DFT results

Within HSE06, a neutral zinc antisite on the beryllium site (site 1 of 2) in monoclinic Be2ZnTe3 (#9) (36-atom supercell) is found to have a theoretical widest gap near the Fermi level of 2.739 eV and a theoretical gap between filled and empty levels of 2.739 eV.

Within PBE0, a neutral sodium-site vacancy in monoclinic NaLaCoWO6 (#11) (40-atom supercell) (remark: doubtful) is found to have a theoretical widest gap near the Fermi level of 1.679 eV.

Within evGW0@PBEsol, a neutral beryllium-site vacancy in tetragonal BeInAlSe4 (#82) (56-atom supercell) is found to have a theoretical widest gap near the Fermi level of 1.769 eV and a theoretical gap between filled and empty levels of 1.769 eV.

CsFeMo2O8 (P-3) was studied in DD-r2SCANH (remark: not the ground state), where its theoretical widest gap near the Fermi level equals 5.060 eV, its theoretical gap between filled and empty levels equals 5.060 eV and its largest spin moment on one atom equals 4.280 μB.

Within PBEsol, Ba substituting for Ca in CaWO4 (C2/c) (1 in 4) (remark: doubtful: it relaxed to a cell whose proportions differ from the given one's by over 8%) is found to have a theoretical widest gap near the Fermi level of 4.211 eV and a theoretical gap between filled and empty levels of 4.211 eV.

monoclinic Ta2NbSbO10 (#8) was studied in HSE06@PBE, where its theoretical widest gap near the Fermi level equals 4.250 eV and its theoretical gap between filled and empty levels equals 4.250 eV.

A neutral zirconium-site vacancy (next to 4 S and 2 Se) in a sheet of Zr3S2Se4 (27-atom supercell) was studied in HSE06, where its theoretical widest gap near the Fermi level equals 2.231 eV and its theoretical gap between filled and empty levels equals 2.231 eV.

Within HSE06, a phosphorus atom occupying an antimony lattice site (site 2 of 3) in monoclinic In6Ga2As5Sb3 (#8) (substituted fraction x = 1/6) is found to have a theoretical widest gap near the Fermi level of 0.306 eV and a theoretical gap between filled and empty levels of 0.306 eV.

Hg substituting for Cd in wurtzite CdS (P63mc) (1 in 18) was studied in evGW0@r2SCAN, where its theoretical widest gap near the Fermi level equals 1.965 eV and its theoretical gap between filled and empty levels equals 1.965 eV. As measured, undoped CdS (P63mc) has a band gap of 2.4 eV (295 K).

Within HSE06+D3(BJ), orthorhombic MgSnO2 (#39) is found to have a theoretical widest gap near the Fermi level of 2.076 eV and a theoretical gap between filled and empty levels of 2.076 eV.

Within HSE06, a neutral beryllium self-interstitial in tetragonal Be2Zn3SSe4 (#119) (50-atom supercell) is found to have a theoretical widest gap near the Fermi level of 1.361 eV and a theoretical gap between filled and empty levels of 1.361 eV.

Within HSE06, neutral hydrogen at an interstitial site in rhombohedral NaAg2BiBr6 (#146) (30-atom supercell) is found to have a theoretical widest gap near the Fermi level of 3.007 eV and a theoretical gap between filled and empty levels of 0.000 eV.

A neutral zinc antisite on the sulfur site (site 4 of 4) in orthorhombic Mg2Zn3S4Se (#44) (30-atom supercell) was studied in HISS, where its theoretical widest gap near the Fermi level equals 1.247 eV and its theoretical gap between filled and empty levels equals 1.097 eV.

Within GW (G₀W₀@r2SCAN), a germanium atom occupying a bismuth lattice site in demicheleite-(Cl) (bismuth thiochloride) (#62) (substituted fraction x = 1/8) (remark: doubtful) is found to have a theoretical widest gap near the Fermi level of 1.595 eV. Experiment gives undoped BiSCl (Pnma) a band gap of 1.89 eV (experimental value quoted from Springer Materials).

A neutral potassium-site vacancy (14-fold site) in orthorhombic K5AgO2Cl2 (#65) (30-atom supercell) was studied in HSE06, where its theoretical widest gap near the Fermi level equals 2.648 eV, its net spin moment of the cell equals 1 μB and its largest spin moment on one atom equals 0.247 μB.

A gallium atom occupying a titanium lattice site in ordered inverse spinel dimagnesium titanate (substituted fraction x = 1/4) was studied in DD-r2SCANH (remark: doubtful: the run may have ended in a false, metastable or unconverged electronic or spin state), where its theoretical widest gap near the Fermi level equals 3.897 eV, its theoretical gap between filled and empty levels equals 0.000 eV and its largest spin moment on one atom equals 0.300 μB.

tetragonal silver orthosilicate (#86) was studied in HSE06, where its theoretical widest gap near the Fermi level equals 1.983 eV and its theoretical gap between filled and empty levels equals 1.983 eV.

A titanium atom occupying a lanthanum lattice site in rhombohedral perovskite lanthanum aluminum oxide (substituted fraction x = 1/8) was studied in HSE06 (remark: doubtful), where its theoretical widest gap near the Fermi level equals 2.997 eV. As measured, undoped LaAlO3 (perovskite, R-3c) has a band gap of 5.6 eV.

Zn substituting for Cd (site 3 of 3) in MgCd5Te6 (P2) (1 in 10) was studied in DD-RSH-CAM, where its theoretical widest gap near the Fermi level equals 2.107 eV and its theoretical gap between filled and empty levels equals 2.107 eV.

A neutral indium antisite on the aluminum site in orthorhombic In3AlN4 (#31) (32-atom supercell) was studied in HSE06, where its theoretical widest gap near the Fermi level equals 1.303 eV and its theoretical gap between filled and empty levels equals 1.303 eV.

A zinc atom occupying a copper lattice site (site 2 of 2) in triclinic CuBiO2 (#2) (substituted fraction x = 1/6) was studied in HSE06, where its theoretical widest gap near the Fermi level equals 1.809 eV and its theoretical gap between filled and empty levels equals 0.000 eV.

A silver atom occupying a gallium lattice site in zinc-blende gallium mononitride (#216) (substituted fraction x = 1/16) was studied in LDA, where its theoretical widest gap near the Fermi level equals 1.183 eV and its theoretical gap between filled and empty levels equals 0.000 eV. Measurements on undoped GaN (zincblende, F-43m) find a band gap of 3.3 eV (extrapolated to 0 K).

Within HSE06, a sheet of BiSb3Se4Te2 is found to have a theoretical widest gap near the Fermi level of 1.302 eV and a theoretical gap between filled and empty levels of 1.302 eV.

An aluminum atom occupying a gallium lattice site (site 1 of 2) in monoclinic digallium trisulfide (#9) (substituted fraction x = 1/16) was studied in LDA, where its theoretical widest gap near the Fermi level equals 1.739 eV and its theoretical gap between filled and empty levels equals 1.739 eV. In experiments on undoped Ga2S3 (monoclinic, Cc), the band gap is 3.05 eV (single crystal, 300 K, thermoreflectance).

A cesium atom occupying a rubidium lattice site in orthorhombic RbCu2VS4 (#40) (substituted fraction x = 1/4) was studied in HSE06, where its theoretical widest gap near the Fermi level equals 2.192 eV and its theoretical gap between filled and empty levels equals 2.192 eV. Measurements on undoped RbCu2VS4 (Ama2) find a band gap of 1.45 eV (optical measurement).

Within PBEsol, rhombohedral RbK2BiI6 (#146) is found to have a theoretical widest gap near the Fermi level of 3.018 eV and a theoretical gap between filled and empty levels of 3.018 eV.

Within HSE06, trigonal Zn6SSe2Te3 (#156) is found to have a theoretical widest gap near the Fermi level of 1.460 eV and a theoretical gap between filled and empty levels of 1.460 eV.

cubic barium yttrium oxide (#227) was studied in r2SCAN+D3(BJ), where its theoretical widest gap near the Fermi level equals 3.919 eV and its theoretical gap between filled and empty levels equals 3.919 eV.

Within HISS, monoclinic InAl3As3Sb (#6) is found to have a theoretical widest gap near the Fermi level of 1.698 eV and a theoretical gap between filled and empty levels of 1.698 eV.

Within HSE06, an iodine atom occupying a selenium lattice site (site 1 of 6) in triclinic Cs2ZnP2Se6 (#2) (substituted fraction x = 1/24) is found to have a theoretical widest gap near the Fermi level of 1.348 eV, a theoretical gap between filled and empty levels of 1.057 eV, a net spin moment of the cell of 1 μB and a largest spin moment on one atom of 0.260 μB.

A neutral Se vacancy (site 3 of 3) in Zn5SSe3Te (P1) (30-atom cell) was studied in HSE06, where its theoretical widest gap near the Fermi level equals 2.549 eV and its theoretical gap between filled and empty levels equals 2.549 eV.

A neutral oxygen-site vacancy in portlandite CaH2O2 (45-atom supercell) was studied in LDA, where its theoretical widest gap near the Fermi level equals 4.052 eV and its theoretical gap between filled and empty levels equals 4.052 eV.